r²SCAN run on KPt2Zn3 (P6/mmm) finished: volume = 19.0 Å³/atom
PBE run on Li8SnAs (P-3m1), no spin finished: volume = 17.1 Å³/atom
r2SCAN+rVV10 run on Be3As2 (I-42d) finished: volume = 14.7 Å³/atom
r2SCAN+rVV10 run on La2O2Te (I4/mmm) finished: volume = 22.1 Å³/atom; vs experiment: volume 22.26 Å³/atom (diffraction)